First-principles data

We ran DFT (LDA) on ordered Sn0.5Ge0.5Se2 (P2/m) ((100)-plane biaxial strain: +1.5%) and found that its computed band gap is 0.0 eV.

We ran MACE-MPA-0 (machine-learned potential) on Ni3Si (Pm-3m) and found that its volume is 11 Å³/atom.

In the lab, Cu2O7V2 (Fdd2) shows an ordered moment of 0.84 μB (for Cu, 5 K, neutron powder diffraction). When Cu2O7V2 (C2/m) is calculated with PBE+U, the largest spin moment on one atom is 0.660 μB.

We ran DFT-PBE on HfMo2N3 (P6_3/mmc) and found that its volume is 11 Å³/atom.

When a 2D sheet of ordered Sn0.5Ge0.5Sb2Te4 is calculated with DFT-PBEsol, the lattice constant a is 4.243 Å, the lattice constant b is 7.375 Å, the mean distance to the nearest neighbour is 2.978 Å, the height between the outermost atoms is 10.89 Å, the shortest distance from Ge to its first shell of neighbours is 2.976 Å and the longest distance from Ge to its first shell of neighbours is 2.987 Å.

We ran PET-OMat-S (machine-learned potential) on Ni3O6S (R3) and found that its bulk modulus is 157 GPa.

When SnFeGe (Ima2) (spins alternating (100) planes) is calculated with DFT-PBEsol, the density is 8.703 g/cm³ and the mean distance to the nearest neighbour is 2.573 Å.

We ran DFT-PBE on Au2Cd3Ni3 (Pmmm) (+2.25% shear deformation between [100] and [001]) and found that its mean distance to the nearest neighbour is 2.732 Å, its shortest distance from Ni to its first shell of neighbours is 2.693 Å and its longest distance from Ni to its first shell of neighbours is 2.944 Å.